DFT results

cubic Sn3TaC in Pm-3m, cubic
functional: r2SCAN+D3(BJ)+SOC
formation energy: 1.28 eV per atom

In4GaAs5 in R3m
functional: TM
formation energy: -0.18 eV per atom

orthorhombic LaGdLu2Co4Si4 in Imm2, orthorhombic
functional: r2SCAN meta-GGA
cell volume per atom: 17.8 Å³ per atom

FeSi-type PtAl
functional: DFT (PBEsol)
electrical resistivity at 300 K: 23.9 μΩ-cm
measured: resistivity 51 μΩ cm (cubic chiral B20 (FeSi type), single crystal, 300 K, electrical transport)

rhombohedral Li4NCl in R-3m, rhombohedral, (0001) in-plane biaxial strain of -0.5%
functional: rev-vdW-DF2
effective mass of electrons: 0.40 m0

La4Ag3Zn in P4/mmm
functional: rev-vdW-DF2
mean density of states in a window of roughly ±0.2 eV centred on E_F: 1.046 states/eV per atom

tetragonal ordered KRbS0.5Se0.5 in P4mm, tetragonal
functional: MS2
harmonic mean of the directional hole effective masses: 2.269 m0
median energy of optical transitions: 5.877 eV

rhombohedral CaPbSe2 in R-3m, rhombohedral
functional: DFT-LDA
harmonic mean of the directional hole effective masses: 0.278 m0

rhombohedral Au in R-3m, rhombohedral
functional: DFT (PBEsol)
remark: doubtful
energy relative to the face-centred cubic (fcc) structure: 0.16 meV atom⁻¹

CsZnInCl6 in P312
functional: r2SCAN meta-GGA
formation energy: -1.61 eV per atom

rhombohedral TlPF6 in R-3m, rhombohedral
functional: r2SCAN meta-GGA
static dielectric constant κ: 8.4

cubic V7Pt in Im-3m, cubic
functional: MACE-MPA-0 (machine-learned potential)
lowest optical-branch frequency at the BZ center (negative for an imaginary mode): 105.5 cm-1